Calculated properties

HfSe2 (P21/c) by DFT-PBEsol (remark: without LO-TO splitting) -> top zone-centre optical mode 243 cm⁻¹
rhombohedral Al4C3, +2.25% uniaxial deformation along [0001] by PET-OMat-S (machine-learned potential) -> atomic volume 12 Å³/atom; vs expt.: unstrained Al4C3 (R-3m): volume = 11.42 Å³/atom (diffraction)
GaAlBAs3 (P3m1), +3% equibiaxial strain in (11-20), other strain components zero by DFT (LDA) -> E_strained − E_unstrained 22.36 meV per atom, average in-plane stress (tensile positive) 5.696 GPa
B1 ScN by DFT-PBE -> electronic density of states near the Fermi level (within about 0.2 eV) 0.020 states/eV per atom
c-BN by DFT-PBEsol -> atomic volume 6 Å³/atom; vs expt.: volume = 5.91 Å³/atom (diffraction)
TaNbGe (P3m1) by DFT-r2SCAN -> formation energy per atom 0.0 eV atom⁻¹
hcp Mg (P6_3/mmc), +1.5% isotropic strain within the (10-10) plane by PET-OMAD-S (machine-learned potential) -> atomic volume 23 Å³/atom; vs expt.: unstrained Mg (P63/mmc): volume = 23.24 Å³/atom (diffraction)
InP, +2% equibiaxial strain in (110), other strain components zero by PBE0@PBE -> computed band gap 1.6 eV; vs expt.: unstrained InP (cubic (-43m), F-43m): band gap = 1.35 eV
TiSnS4 (I-4), on the lattice of ZrSnS4 by HSE03 -> computed Eg^dir 1.965 eV
3C-SiC (F-43m) by DFT-r2SCAN -> average electron effective mass 0.29 m_0; vs expt.: electron mass = 0.31 m_e (zincblende)
rock-salt CaSe (Fm-3m) by DFT (LDA) -> atomic volume 24 Å³/atom
C (Fd-3m), -2% biaxial strain in the (001) plane by HSE06@PBE -> computed Eg^dir 6.808 eV; vs expt.: unstrained C (diamond, Fd-3m): smallest direct gap = 7.3 eV